First-principles data

Task: estimate the MACE-MPA-0 (machine-learned potential) result for NiLaP (I4₁md, #109).
Answer: bulk modulus B 104 GPa

Q: What does PET-MAD-S 1.6 (machine-learned potential) give for SnHfGe₂O₈ (Cmmm, #65)?
A: The bulk modulus B is 228 GPa.

Task: estimate the MACE-MPA-0 (machine-learned potential) result for Ni₂TiCoN (P4/mmm, #123).
Answer: bulk modulus B 177 GPa

Task: estimate the PBEsol result for Zn₂RhGd₃ (P4/mmm, #123).
Answer: bulk modulus B 75 GPa

Task: estimate the PET-OMAD-S (machine-learned potential) result for SrBa₂SO₆ (Fm3̄m, #225).
Answer: bulk modulus B 120 GPa

Task: estimate the LDA result for BiSbAs₂ (R3m, #160).
Answer: bulk modulus B 38 GPa

Task: estimate the PET-OMat-S+D3(BJ) (machine-learned potential) result for As₂S₂Se (R3̄m, #166).
Answer: bulk modulus B 32 GPa

Q: What does PBEsol give for Nb3CoAl3Ge2 (P-62m)?
A: The bulk modulus B is 170 GPa.

Q: What does PBEsol give for SiCO₄ (C222₁, #20)?
A: The bulk modulus B is 53 GPa.

Task: estimate the HSE06+D3(BJ) result for VTiZrS₆ (P3m1, #156).
Answer: bulk modulus B 46 GPa

Q: What does PET-OMAD-S (machine-learned potential) give for ordered InP₀.₂₅Sb₀.₇₅ (Amm2, #38)?
A: The bulk modulus B is 47 GPa.

Task: estimate the HSE06 result for AgTiZr (I4mm, #107).
Answer: bulk modulus B 112 GPa

Q: What does PBEsol give for TaRhBa₂O₆ (Fm3̄m, #225)?
A: The bulk modulus B is 184 GPa.

Q: What does Stillinger-Weber (force field) give for Zn₄SeS₂Te (Cm, #8)?
A: The bulk modulus B is 86 GPa.

Task: estimate the PET-OMAD-S (machine-learned potential) result for Al₃Zr₆CN₂ (C2/m, #12).
Answer: bulk modulus B 124 GPa

Q: What does PET-MAD-S 1.6 (machine-learned potential) give for Sc2NbZn (P4/mmm)?
A: The bulk modulus B is 83 GPa.

Task: estimate the MACE-MPA-0 (machine-learned potential) result for Ti4AlO2S (P-6m2) (remark: doubtful: it relaxed to a cell whose proportions differ from the given one's by over 8%).
Answer: bulk modulus B 155 GPa

Task: estimate the HISS result for KICl (Cm, #8).
Answer: bulk modulus B 8 GPa

Task: estimate the PET-OMAD-S (machine-learned potential) result for Sn₂CdBeP₄ (I4̄, #82).
Answer: bulk modulus B 69 GPa

Q: What does PET-OMAD-S (machine-learned potential) give for ordered PdAl₁.₇₅In₀.₂₅ (P4̄3m, #215)?
A: The bulk modulus B is 114 GPa.

Q: What does PBEsol give for In₂ZnY (P4/mmm, #123)?
A: The bulk modulus B is 69 GPa.

Task: estimate the PBEsol result for CuPt₂Sc (I4/mmm, #139).
Answer: bulk modulus B 189 GPa

Task: estimate the MACE-MPA-0 (machine-learned potential) result for Ga₂Pd₄YCa (P6̄m2, #187).
Answer: bulk modulus B 72 GPa

Task: estimate the PET-MAD-S 1.6 (machine-learned potential) result for ordered Zn₀.₅Cd₀.₅N₆ (P1, #1).
Answer: bulk modulus B 17 GPa

Task: estimate the PET-OMAD-S (machine-learned potential) result for WZr₃Si₂ (Fmm2, #42).
Answer: bulk modulus B 145 GPa

Q: What does r2SCAN give for B2 RuSc (Pm3̄m, #221)?
A: The bulk modulus B is 152 GPa.

As measured, Li3P (P63/mmc) has a bulk modulus of 30 GPa (hexagonal Na3As-type, powder, 300 K, XRD pressure-volume data).
Task: estimate the PBEsol result for hexagonal Li₃P.
Answer: bulk modulus B 42 GPa

Task: estimate the Stillinger-Weber (force field) result for HgCd₂S₂Te (I4̄m2, #119).
Answer: bulk modulus B 55 GPa

Q: What does PBEsol give for AuNi₇ (Fm3̄m, #225)?
A: The bulk modulus B is 220 GPa.

Q: What does PBEsol give for Nb₂Mg₂S₇ (C2/m, #12)?
A: The bulk modulus B is 40 GPa.

Q: What does PBEsol give for VCu₃S₃Se (R3m, #160)?
A: The bulk modulus B is 48 GPa.

Task: estimate the PBEsol result for TiSiO₄ (Pnc2, #30).
Answer: bulk modulus B 263 GPa